## Cu2WO6 (Pbcn)
DFT-r2SCAN results
calculated smallest direct gap: 0.58 eV

## CuCd2AlSe4 (I-42m)
DFT-HSE06 results
calculated smallest direct gap: 1.76 eV

## zircon-type ScVO4 (I41/amd)
DFT-HSE06 results
calculated smallest direct gap: 4.16 eV
measured: optical gap 3.49 eV (77 K, lowest band of the luminescence excitation spectrum)

## CaNiMoO₆ (#2)
r2SCAN+U results
calculated smallest direct gap: 0.60 eV

## Fe₃MoO₆ (#148)
DFT-HSE06 results
calculated smallest direct gap: 0.79 eV

## ZnGa₂SiN₄ (#33)
DFT-r2SCAN results
calculated smallest direct gap: 2.90 eV

## Ba₃Si₂B₆O₁₆ (#2)
DFT-HSE06 results
calculated smallest direct gap: 7.47 eV

## Ruddlesden-Popper Ba₂ZrS₄
HSEsol results
calculated smallest direct gap: 1.41 eV
calculated electronic band gap E_g with SOC included: 1.25 eV
ρ: 4.33 g/cm^3
energy above the lowest-energy combination of other phases: -2 meV/atom

## MgCr₃S₄ (#15)
DFT-HSE06 results
calculated smallest direct gap: 1.88 eV

## CsAgI₂ (#36)
DFT-HSE06 results
calculated smallest direct gap: 3.54 eV

## Sr₂Cu₂Tc₂O₇ (#1)
r2SCAN+U results
calculated smallest direct gap: 1.38 eV

## Bi₂GeTe₄ (#166)
vdW-DF3-opt2 results
calculated smallest direct gap: 0.48 eV
measured: band gap 0.23 eV

## 6H-BaTcO₃
DFT-HSE06 results
calculated smallest direct gap: 3.00 eV

## silver antimony sulfide (#15)
DFT-HSE06 results
calculated smallest direct gap: 1.14 eV
measured: AgSbS2 (miargyrite, monoclinic, Cc): band gap 1.72 eV (powder, diffuse reflectance spectroscopy)

## Li₁₂La₃As₇ (#1)
DFT-HSE06 results
calculated smallest direct gap: 1.24 eV
calculated electronic band gap E_g with SOC included: 1.02 eV

## LiNbO3-type zinc metastannate
DFT-HSE06 results
calculated smallest direct gap: 3.15 eV
measured: band gap 3.4 eV

## Na₃Li₂Fe₃Zr₂Ti₂O₁₅ (#150)
DFT-HSE06 results
calculated smallest direct gap: 3.21 eV
ρ: 4.22 g/cm^3
energy above the lowest-energy combination of other phases: 78 meV/atom

## LiCdGaTe3 (C2221)
DFT-HSE06 results
calculated smallest direct gap: 2.11 eV
ρ: 4.99 g/cm^3
energy above the lowest-energy combination of other phases: 7 meV/atom

## iron(II) oxide (#131)
r2SCAN+U results
calculated smallest direct gap: 1.42 eV

## SnSi₂S₆ (#72), no spin
r2SCAN+rVV10 results
calculated smallest direct gap: 2.76 eV

## PO (P-3m1)
DFT-HSE06 results
calculated smallest direct gap: 1.39 eV

## strontium peroxide (#5)
DFT-r2SCAN results
calculated smallest direct gap: 3.54 eV

## Sr₅P₂O₂ (#55)
DFT-r2SCAN results
calculated smallest direct gap: 1.74 eV

## SrCa2H6 (Pnma)
DFT-HSE06 results
calculated smallest direct gap: 4.05 eV

## Cs₈CrO₅(N₃)₃F (#1)
DFT-HSE06 results
calculated smallest direct gap: 1.69 eV
calculated electronic band gap E_g with SOC included: 1.67 eV

## Y3ScO6 (Ia-3)
DFT-HSE06 results
calculated smallest direct gap: 5.37 eV
calculated electronic band gap E_g with SOC included: 5.36 eV

## Hf₃MoN₆ (#206)
r2SCANh results
calculated smallest direct gap: 1.50 eV
calculated electronic band gap E_g with SOC included: 1.37 eV
ρ: 9.81 g/cm^3
energy above the lowest-energy combination of other phases: 102 meV/atom

## calcium metaborate (#173)
DFT-r2SCAN results
calculated smallest direct gap: 6.53 eV

## TiTaO₄ (#2)
r2SCAN+U results
calculated smallest direct gap: 1.20 eV

## HfV₂O₅ (#36)
r2SCAN+U results
calculated smallest direct gap: 1.35 eV

## Li₂ZnS₂ (#115), no spin
DFT-r2SCAN results
calculated smallest direct gap: 3.18 eV

## Cs₃YBi₂Se₆ (#12)
DFT-HSE06 results
calculated smallest direct gap: 2.41 eV